First-principles data

According to HSE, Ba2 O6 Sn1 Ti1 (Fm-3m) has a calculated band gap of 4.5 eV.
According to r²SCAN, Co1 Cs1 O6 Ti2 (P-31m) has a calculated band gap of 2.1 eV.
According to r²SCAN, Al1 B2 Sc1 Zr1 (P3m1) has a calculated band gap of 0.0 eV.
At the DD-r2SCANH with spin-orbit coupling level, H1 S1 Tl1 (P2_1/m) shows a calculated band gap of 1.7 eV.
At the HSE level, Cs1 Rb4 Sb1 Te1 (P4/mmm) shows a calculated band gap of 1.1 eV.
At the HSE06+D3 level, Cr1 S2 Tl1 (R3m) shows a calculated band gap of 0.3 eV.
According to rev-vdW-DF2, I1 Sb2 Se1 (R-3m) has a calculated band gap of 0.0 eV.
According to r²SCAN, Ti3NiH (P42/mmc) has a calculated band gap of 0.0 eV.
At the DD-RSH-CAM with spin-orbit coupling level, Ba3AsBr3 (Pm-3m) shows a calculated band gap of 2.1 eV.
In the lab, Ba1 N2 Zr1 (P4/nmm) shows a band gap of 1.97 eV (polycrystal, optical absorption edge). At the HSE level, Ba1 N2 Zr1 (P4/nmm) shows a calculated band gap of 2.1 eV.
Measurements on Br6 Cs2 Ge1 Sn1 (alloy, Pm-3m) find a band gap of 1.9 eV (diffuse reflectance). According to DD-r2SCANH with spin-orbit coupling, Br6 Cs2 Ge1 Sn1 (P2_1/m) has a calculated band gap of 5.0 eV.
According to r²SCAN, Hg2 Mg1 S4 Zn1 (I-4) has a calculated band gap of 1.3 eV.
At the HSE level, KBS2 (R-3c) shows a calculated band gap of 3.7 eV.
At the HSE level, O5 Te1 Tl1 V1 (Pna2_1) shows a calculated band gap of 3.5 eV.
At the r²SCAN level, Ge2 O1 Sr1 (R3m) shows a calculated band gap of 0.7 eV.
According to r²SCAN, B1 H4 I3 Sr2 (P3m1) has a calculated band gap of 4.2 eV.